First-principles data

* orthorhombic ZnGeN₂, +2.25% biaxial strain in the (001) plane: DFT (PBEsol) volume 11.7 Å³/atom [experiment: unstrained ZnGeN2 (Pna21): volume = 11.40 Å³/atom (diffraction)]
* Al₂In₃Sb₂As₃ [No. 160], -1% uniaxial strain along [1-100]: r2SCAN0+SOC volume 28.1 Å³/atom
* GaCdRbBr₆ [No. 149]: PET-OMAD-S (machine-learned potential) volume 34.5 Å³/atom
* ScPdP [F-43m]: mBEEF volume 17.8 Å³/atom